Simulation summary

When wolframite-type nickel tungstate (+1.5% biaxial strain in the (010) plane, other dimensions held) is calculated with LDA+U (remark: not the ground state), the largest on-site spin moment is 1.781 Bohr magnetons. Experimentally, NiWO4 (P2/c) has an ordered moment of 2.25 μB (for Ni, by neutron diffraction, on a single crystal).